DFT results

## Na3Cl2Br in I4/mmm, No. 139, (110) facet, d_slab = 11.4 Å
PBE0@PBE results
calculated band gap: 6.66 eV

## Au3Ag2 in Immm, (001) surface, 7.2 Å film
PBEsol results
calculated band gap: 0.00 eV

## cubic Ag2O, (111) facet, d_slab = 8.3 Å
PBE+D3(BJ) results
calculated band gap: 0.55 eV
lab value: bulk Ag2O (Pn-3m): band gap = 1.2 eV (300 K)

## ZrS2 in P21/c, No. 14
r2SCAN+D3(BJ) results
calculated band gap: 0.95 eV
lab value: ZrS2 (C6, P-3m1): band gap = 1.68 eV (indirect)

## YInN2 in P4/mmm, (110) surface, 4.8 Å film
vdW-DF-cx results
calculated band gap: 0.00 eV

## hexagonal Li3Sb in P63/mmc, No. 194
GW (G₀W₀@PBE) results
calculated band gap: 1.04 eV
lab value: band gap = 1.0 eV (hexagonal, n-type photocathode)

## WMoS4 in Cm, sheet, 2 layers
LDA results
calculated band gap: 1.16 eV
lab value: WMoS4 (alloy, P63/mmc): optical gap = 1.87 eV (1 layer, reflectance contrast at room temperature)

## TiVO4 in P-421m, (100) surface, 4.6 Å film
r²SCAN results
calculated band gap: 0.00 eV

## Sn4Au4Sc3Lu in P-43m, No. 215
HSE06 results
calculated band gap: 0.30 eV

## zinc-blende ZnSe in F-43m, (110) surface, 6.1 Å film
PBE results
calculated band gap: 1.91 eV
lab value: bulk ZnSe (zincblende, F-43m): band gap = 2.67 eV

## BiSbSeTe2, two-dimensional crystal
HSE06 results
calculated band gap: 1.09 eV

## TiSi, film with its surfaces parallel to the (110) planes, ~7 Å thick
PW91 results
calculated band gap: 0.00 eV

## Ge4Se3S, sheet
optB86b-vdW results
calculated band gap: 1.00 eV

## SrMgSeTe in R3m, (11-20) surface, 6.5 Å film
GLLB-SC results
calculated band gap: 4.36 eV

## Al2InN3 in Cmc21, No. 36
PBE0@PBE results
calculated band gap: 4.13 eV

## corundum-type In2O3 in R-3c, (0001) surface, 4.8 Å film
HSE06@PBE results
calculated band gap: 2.61 eV
lab value: bulk In2O3 (corundum (α), R-3c): optical gap = 3.7 eV